Computed values

DFT-LDA run on VReSe₄ [#187], under 6 GPa pressure finished: magnetic moment per atom = 0.0 μ_B/atom
DFT-LDA run on FeNi2Zn [Pmmm] finished: magnetic moment per atom = 0.9 μ_B/atom
DFT (PBE) run on Mn₆RuPtN₂ [#123], biaxial ε_∥ = -2%, (110) plane (remark: doubtful) finished: magnetic moment per atom = 1.2 μ_B/atom
DFT (PBE) run on La₃Fe₇Pt₂ [#166] finished: magnetic moment per atom = 0.0 μ_B/atom
DFT (PBE) run on SRO [#221], under 10 GPa pressure finished: magnetic moment per atom = 0.3 μ_B/atom [measured: SrRuO3 (orthorhombic perovskite, Pnma) at ambient pressure: saturation moment per atom 0.32 μB (single crystal, magnetization)]
r2SCAN meta-GGA run on CuFeSe₂O₈ [#12] finished: magnetic moment per atom = 0.0 μ_B/atom
DFT (PBEsol) run on B2 CoFe, -3.6% (001) biaxial strain, out-of-plane dimension fixed finished: magnetic moment per atom = 2.1 μ_B/atom [measured: unstrained CoFe (ordered CsCl type, Pm-3m): saturation moment per atom 2.5 μB (298 K, atomically ordered, approximate value)]
PBEsol+U run on Mn2SeTe [P2/m], -1.5% uniaxial strain along [001] finished: magnetic moment per atom = 0.0 μ_B/atom
DFT (PBE) run on nickel finished: magnetic moment per atom = 0.7 μ_B/atom [measured: saturation moment per atom 0.6 μB (bulk)]
WC run on HfCoSi [#216], at the lattice parameters of VCoSi (remark: doubtful) finished: magnetic moment per atom = 0.0 μ_B/atom
DFT (PBEsol) run on MnCo₃ [#221] finished: magnetic moment per atom = 0.3 μ_B/atom [measured: Co0.75Mn0.25 (alloy, Fm-3m): saturation moment per atom 0.5 μB (magnetisation)]
DFT-LDA run on barium monoferrite (BaFe2S4) [I4/m], +1% uniaxial strain along [100] finished: magnetic moment per atom = 0.0 μ_B/atom
DFT (PBE) run on VFe₂Sn [#139] finished: magnetic moment per atom = 0.0 μ_B/atom
DFT (PBE) run on MnFe₂Si [#166], +1.5% (11-20) biaxial strain, out-of-plane dimension fixed (remark: doubtful) finished: magnetic moment per atom = 0.0 μ_B/atom [measured: unstrained MnFe2Si (L2_1, Fm-3m): saturation moment per atom 0.44 μB]
DFT (PBEsol) run on Hf2Nb2CrN5 [R3m], -4.5% biaxial strain in the (0001) plane, other dimensions held finished: magnetic moment per atom = 0.2 μ_B/atom
PBE+D3(BJ) run on MoVS₂Se₂ [#187], biaxial ε_∥ = -0.75%, (0001) plane finished: magnetic moment per atom = 0.1 μ_B/atom
LDA+U run on CdCl2-type cobalt dichloride, -0.8% uniaxial deformation along [11-20] finished: magnetic moment per atom = 1.0 μ_B/atom
HSEsol run on Cu₂GaVSe₄ [#82] finished: magnetic moment per atom = 0.2 μ_B/atom
rSCAN run on Zr₃Mn₈Si [#156], ferromagnetic configuration finished: magnetic moment per atom = 0.5 μ_B/atom
DFT (PBEsol) run on Ba₂CuTeO₆ [#139], +3% (110) biaxial strain, out-of-plane dimension fixed finished: magnetic moment per atom = 0.1 μ_B/atom
DFT (PBEsol) run on Heusler MnRu₂Si, biaxial ε_∥ = +1.5%, (001) plane finished: magnetic moment per atom = 0.8 μ_B/atom
DFT (PBEsol) run on CaSc₂FeO₆ [#148], at the lattice parameters of CaLa₂FeO₆ finished: magnetic moment per atom = 0.2 μ_B/atom
DFT (PBE) run on Nb₁₀FeBi₄Sb [#97] finished: magnetic moment per atom = 0.2 μ_B/atom
PBE+U run on CuCoMn3O6 [R-3c] finished: magnetic moment per atom = 1.2 μ_B/atom
PW91 run on Fe2PtPd [Pmmm] finished: magnetic moment per atom = 1.6 μ_B/atom
LAK run on LaCoMnSi₂ [#119] finished: magnetic moment per atom = 0.7 μ_B/atom
DFT (PBE) run on PdCo [#166] (remark: not the ground state) finished: magnetic moment per atom = 0.0 μ_B/atom [measured: PdCo (alloy, Fm-3m): saturation moment per atom 1.165 μB (magnetic induction)]
DFT (PBEsol) run on L12 FePd₃ [#221] finished: magnetic moment per atom = 1.1 μ_B/atom [measured: saturation moment per atom 1.1 μB (magnetic induction)]
TPSS run on SnNiPF [#123] finished: magnetic moment per atom = 0.2 μ_B/atom
PBE+U run on Lu₄GdNi₁₉B₆ [#191] finished: magnetic moment per atom = 0.2 μ_B/atom
WC run on CuCdC₂O₆ [#148] finished: magnetic moment per atom = 0.1 μ_B/atom
r2SCAN meta-GGA run on BaPbFeBiO6 [F-43m], spins alternating (001) planes finished: magnetic moment per atom = 0.0 μ_B/atom